{"compound": "MnSbS₃", "space_group": "R3̄, No. 148", "system": "-1.6% biaxial strain parallel to (0001)", "method": "r2SCAN+rVV10", "reciprocal of the direction-averaged inverse hole effective mass [m₀]": 1.803, "maximum local spin moment [μ_B]": 2.941}
{"compound": "HfZrSnSe6", "system": "sheet, +1.5% biaxial strain in its plane", "method": "DFT (LDA)", "ionisation energy [eV]": 6.06}
{"compound": "red lead (Pb₃O₄)", "system": "+2% axial strain in the [100] direction", "method": "DFT-PBEsol", "conduction-band effective mass [m₀]": 0.37}
{"compound": "carobbiite (KF)", "method": "DFT-PBE", "remark": "without LO-TO splitting", "highest phonon wavenumber at q = 0 (without LO–TO splitting) [cm-1]": 167, "experiment": "highest zone-centre phonon = 185.8 cm⁻¹"}
{"compound": "CsCl", "space_group": "P63/mmc", "method": "DFT (r2SCAN)", "remark": "doubtful: it includes the strain energy of another functional's geometry", "total energy with respect to the NaCl-type structure [meV per atom]": 58.55}
{"compound": "SiGe", "space_group": "P3m1, No. 156", "system": "+1.5% axial strain in the [0001] direction", "method": "Tersoff (force field)", "volume per atom [Å³/atom]": 21.5}
{"compound": "CSi₃", "space_group": "P3m1, No. 156", "method": "DFT-PBE", "near-Fermi-level density of states (DOS, window half-width ≈ 0.2 eV) [states/eV per atom]": 0.211, "mean magnitude of the group velocity on the Fermi surface [10⁵ m/s]": 5.120}
{"compound": "MgSe", "space_group": "P63mc", "system": "+3.6% shear strain between [11-20] and [1-100]", "method": "HSE06@PBE", "theoretical band gap Eg [eV]": 3.39, "experiment": "unstrained MgSe (zinc blende, F-43m): band gap = 4.05 eV (300 K)"}